crystal & space group & case & functional & remark & result & measured \\
\hline
Ge4Si(100) & C2/m & H-passivated thin film, t = 5.7 Å & r2SCAN meta-GGA & - & EA 3.1 eV & - \\
V8Ru & I4/mmm & (110) surface, 18.8 Å film & r2SCAN meta-GGA & - & density of states within about 0.2 eV of the Fermi energy 1.195 states/eV per atom & - \\
InAlTe3 & P21/c & (100) surface, 12.4 Å film & HSE03 & - & EA 4.4 eV & - \\
LaRhNiSnSb(100) & P4/nmm & 6.6 Å slab & r2SCAN+rVV10 & - & work function Φ 4.0 eV & - \\
VTi3C3N(11-20) & R3m & 7.5 Å slab & HISS & - & work function Φ 3.9 eV & - \\
PbB2O3F2 & P31m & 2D form, 1 monolayer & HSE06 hybrid DFT & doubtful & E_vac − E_VBM 12.2 eV & - \\
Hf2Ta2SSe7 & P3m1 & neutral interstitial Ta (Ta_i), supercell of 36 atoms & optB86b-vdW & - & density of states within about 0.4 eV of the Fermi energy 0.484 states/eV per atom & - \\
Ni3AuInBi(11-20) & P3m1 & 4.4 Å slab & HSE06 hybrid DFT & - & density of states within about 0.2 eV of the Fermi energy 0.525 states/eV per atom & - \\
Co3AuSn2(10-10) & P-3m1 & 14.9 Å slab & DFT-LDA & doubtful: it includes the strain energy of another functional's geometry & surface energy 2.0 J/m2 & - \\
InGa3As4 & P3m1 & neutral Ga vacancy (V_Ga) (site 2 of 3), 32-atom supercell, elemental reference states & r2SCAN meta-GGA & doubtful & E_f 3.6 eV & - \\
CoTeI & Pmmn & neutral I vacancy (V_I), 24-atom supercell, elemental reference states & r2SCAN+rVV10 & - & E_f 2.2 eV & - \\
HfZr3Bi4 & Pmmn & - & r2SCAN meta-GGA & - & density of states within about 0.4 eV of the Fermi energy 0.546 states/eV per atom & - \\
Ta3Nb5C4 & P3m1 & - & r2SCAN meta-GGA & - & lattice parameter along the a axis 3.125 Å; lattice parameter c 19.87 Å & - \\
TiSn3S8 & R-3m & neutral Sn interstitial, 24-atom cell, from the pure elements & MACE-MPA-0 (machine-learned potential) & - & E_f -0.1 eV & - \\
MnP-type IrSi & - & - & r2SCAN meta-GGA & - & mean atomic volume 14 Å3/atom & volume 13.99 Å³/atom (diffraction) \\
Ir3Co5 & I4/mmm & Fe substitutional on Co (Fe_Co) (next to 8 Co and 4 Ir), substitution level 1/20 & r2SCAN meta-GGA & - & density of states within about 0.4 eV of the Fermi energy 1.014 states/eV per atom; spin polarization around the Fermi energy -38.73 %; total spin magnetic moment of the cell 50.07 μ_B; maximum site-projected spin moment 3.190 μ_B & - \\